DFT results

Compound, Symmetry, Case, Functional, Volume [Å³ per atom], observed
ZnMnO₂, "P3m1, trigonal", under biaxial strain of -3% in the (0001) plane, rigid-ion Morse (force field), 12, -
ordered Ge₀.₅Sn₂.₅N₄, "F4̄3m, cubic", +3% [001] uniaxial strain, DFT-PBEsol, 13, -
dolomite CaMgC2O6, R-3, -, PET-OMAD-S (machine-learned potential), 11, volume = 10.67 Å³/atom (diffraction)
AgPd2FeO4, C2/m, -3% biaxial strain in the (001) plane, DFT-PBEsol, 12, -
ordered Ba₀.₅Sr₀.₅ZrO₃, "Fm3̄m, cubic", -, PET-OMat-S (machine-learned potential), 15, -
Sc₂YN₃, "Immm, orthorhombic", pressurized to 4 GPa, rev-vdW-DF2, 12, -
Cu₂V₆NaO₁₂, "P3̄, trigonal", -, PBE+U, 11, -
TaSnS2Se2, P3m1, -, PBE+D3(BJ), 21, -
ordered GaAs₀.₆Sb₀.₄, "R3m, rhombohedral", under biaxial strain of -1% in the (0001) plane, DFT-PBE, 26, -
AlGaP2, Pmm2, -, DFT-PBEsol, 20, -
In4Al2P3Sb3, P3m1, -, DFT-PBE, 29, -
Al₂LaYSi₂, "Imm2, orthorhombic", -, PET-OMat-S (machine-learned potential), 22, -